[DFT-r2SCAN] MgPb2S5Sn2 [No. 160]: lattice parameter a = 4.061 angstrom, length of lattice vector c = 50.48 angstrom, mass density = 5.779 g/cm³, mean distance to the closest neighbouring atom = 2.848 angstrom
[DFT-HSE06] Al4BaS8Sr [No. 21]: lattice parameter a = 5.926 angstrom, b = 10.78 angstrom, length of lattice vector c = 10.86 angstrom, mass density = 2.823 g/cm³, mean distance to the closest neighbouring atom = 2.384 angstrom, shortest Sr–neighbor distance in the first coordination shell = 3.138 angstrom
[DFT-HSE06] AlF6K3 [No. 87]: lattice parameter a = 6.015 angstrom, length of lattice vector c = 8.720 angstrom, mass density = 2.718 g/cm³, mean distance to the closest neighbouring atom = 2.074 angstrom
[DFT-PBEsol] BaCo2Ge2 [No. 139]: lattice parameter a = 3.966 angstrom, length of lattice vector c = 11.96 angstrom, mass density = 7.072 g/cm³, mean distance to the closest neighbouring atom = 2.509 angstrom; vs measured: a = 4.09, c = 11.78 Å